BaPdI4O12 (space group P1, no. 1)
functional: LAK
atomic volume: 17 A^3/atom
expt.: volume 16.60 Å³/atom (293 K, diffraction)

delafossite GaCuO2
functional: vdW-DF2
remark: without LO-TO splitting
maximum zone-center phonon frequency (no LO-TO splitting): 639 cm-1
expt.: highest zone-centre phonon 729 cm⁻¹ (rhombohedral delafossite, Raman spectroscopy)

NiBaF4 (space group Cmc2_1, no. 36)
functional: HSE
E_form: -3.3 eV/atom

CaCu5-type Ni5La (space group P6/mmm, no. 191)
functional: LAK
E_form: -0.2 eV/atom
expt.: formation enthalpy -158.9 kJ/mol (CaCu5 type)

Hg3Cs2S4 (space group Ibam, no. 72)
functional: GGA-PBEsol
calculated Eg^dir: 1.75 eV
expt.: band gap 2.81 eV (direct)

RbC8 (space group Fddd, no. 70)
functional: BLYP
cell length a: 4.985 Å
lattice parameter b: 8.638 Å
lattice constant c: 23.983 Å
expt.: a = 4.94, c = 22.73 Å (KC8 type, on the paper's own axes)

HfPbO3 (space group Pbam, no. 55)
functional: vdW-DF-cx
cell length a: 5.832 Å
lattice parameter b: 11.718 Å
lattice constant c: 8.166 Å
expt.: a = 5.84, b = 11.7, c = 8.19 Å (single crystal, 295 K, single-crystal X-ray diffraction, on the paper's own axes)

sursassite (Mn2Al3Si3O14H3)
functional: r2SCAN+U
elastic tensor component C33: 282 GPa
elastic tensor component C44: 68.0 GPa
elastic tensor component C66: 93.0 GPa